| crystal | space group | case | method | remark | net magnetic moment [μB per atom] | lab value |
|---|---|---|---|---|---|---|
| ZrVSb | - | film, in (100) orientation,, film thickness ~8 Å, plane indexed on the ordered lattice, As replacing the outermost Sb atoms | GGA-PBEsol | - | 0.0 | - |
| LaFeCN | P4/nmm | (100) facet, film thickness 5.4 Å | r²SCAN | - | 0.6 | - |
| BaOsCoO6 | P312 | - | GGA-PBEsol | - | 0.1 | - |
| K₂Ni₃S₄ | Fddd | (010) facet, film thickness 5.0 Å | r²SCAN | - | 0.2 | - |
| CuSnF₆ | P1̄ | - | GGA-PBEsol | - | 0.1 | - |
| CoPt3 | I4/mmm | - | BEEF-vdW | - | 0.7 | Co0.25Pt0.75 (Pm-3m): saturation moment per atom 0.61 μB |
| Pb₂FeTaO₆ | I4/m | (100) facet, film thickness 11.2 Å | HSE | not the ground state | 0.5 | - |
| Na₄NiPdCr₂F₁₄ | C2/m | - | r²SCAN | doubtful: a missing or small moment may come from starting with too little spin, or none | 0.5 | - |
| UGeO4 | I41/a | - | HSE | - | 0.3 | - |
| Fe₆SiGe₂ | P6̄2m | (101̄0) facet, film thickness 5.6 Å | HSE | - | 1.8 | - |
| EuGa | C2/m | (001) surface, 5.2 Å film | GGA-PBEsol | - | 3.5 | - |
| Sc₄CoNi₃ | P4/mmm | - | GGA-PBEsol | - | 0.0 | - |
| Mg₆MnGa₂ | P6̄2m | (101̄0) facet, film thickness 20.8 Å | r²SCAN | not the ground state | 0.4 | - |
| Ti₂Pt₃Zn | C2/m | - | GGA-PBEsol | - | 0.1 | - |
| NaTbS₂ | R3̄m | - | HSE | - | 1.5 | - |
| RuCo₃ | P3̄m1 | (101̄0) facet, film thickness 4.4 Å | GGA-PBEsol | - | 1.3 | - |